DFT results

Formula, Symmetry, Functional, Calculated band gap [eV], lab value
Mg2IrTcO6, R3, r2SCAN, 0.00, -
Rh2Zr2O7, Fd-3m, DD-r2SCANH with spin-orbit coupling, 2.79, -
OsWRe2O12, R-3m, r2SCAN, 0.00, -
KCo2As2, I4/mmm, r2SCAN, 0.00, "band gap 0 eV (a metal, no gap)"
Pt2GeO6, Pnnm, QSGW, 3.05, -
rocksaline MgWN2, -, r2SCAN, 1.19, -
PtSn3S8, P4_332, HSE06+D3, 2.47, -
Cd2SnGeO6, R3, HSE06, 3.03, -
ordered Ga0.2Al0.8P, Cm, HSE06, 2.50, -
Ti2TaWC4, P2/m, r2SCAN, 0.00, -
Chevrel-phase Mo3S4, -, r2SCAN, 0.00, "band gap 0 eV (Mo6PbS8 type, a metal, no gap)"
chalcopyrite CuAlS2, I-42d, DD-r2SCANH with spin-orbit coupling, 3.53, "band gap 3.55 eV (as the free exciton's energy, at 10 or 77 K, by photoluminescence, on a single crystal)"